Computed values

DFT-LDA gives otavite (CdCO3) [R-3c] a computed energy band gap of 2.96 eV.

HSE06@PBE predicts that zinc blende AsGa (at 6 GPa) has a computed energy band gap of 1.90 eV. When AsGa (ZnS type, F-43m) at ambient pressure is measured, the band gap is 1.35 eV (298 K).

HSE06@PBE predicts that rutile GeO2 [P42/mnm] (+1% biaxial strain in the (001) plane) has a computed energy band gap of 3.31 eV. In experiments on unstrained GeO2 (rutile, P42/mnm), the band gap is 4.68 eV (10 K, optical absorption).

GW (G0W0@PBE) predicts that B1 PbS (started as rocksalt) has a computed energy band gap of 0.53 eV. In experiments on it, the band gap is 0.42 eV (300 K).

GW (G0W0@PBE) predicts that SSeZn₂ [No. 115] (+1.5% biaxial strain in the (001) plane) has a computed energy band gap of 2.60 eV.

mBJ gives Mg₂Si [No. 225] (+2% uniaxial strain along [111]) a computed energy band gap of 0.51 eV. In experiments on unstrained Mg2Si (cubic, Fm-3m), the band gap is 0.77 eV.

HSE06 hybrid DFT gives InN₂Sc [No. 123] (at 6 GPa) a computed energy band gap of 1.56 eV.

r2SCAN meta-GGA gives Cs2HgO2 [I4/mmm] a computed energy band gap of 2.53 eV.

DFT-LDA predicts that beta-AgLi [No. 221] (+1% biaxial strain in the (110) plane) has a computed energy band gap of 0.00 eV.

GW (G0W0@LDA) predicts that wurtzite BP has a computed energy band gap of 1.81 eV. Measurements on BP (adamantine, F-43m) find a band gap of 2.0 eV (300 K).

HSE06@PBE predicts that Al₂HgSe₄ [No. 82] (on the lattice of HgAl2S4) has a computed energy band gap of 2.59 eV.

DFT (PBEsol) gives Li [Im-3m] (started as bcc) a computed energy band gap of 0.00 eV. As measured, it has a band gap of 0 eV (bcc, a metal, no gap).

r2SCAN meta-GGA predicts that N₂RuV [No. 187] has a computed energy band gap of 0.00 eV.

WC gives B1 BrRb a computed energy band gap of 4.30 eV. Experiment gives it a band gap of 7.4 eV (rocksalt).

DFT (PBE) predicts that wurtzite InN (-3% biaxial strain in the (0001) plane) has a computed energy band gap of 0.00 eV. As measured, unstrained InN (P63mc) has a band gap of 0.7 eV (300 K, direct).

HSE06@PBE gives GaB2P3 [I-4m2] a computed energy band gap of 1.22 eV.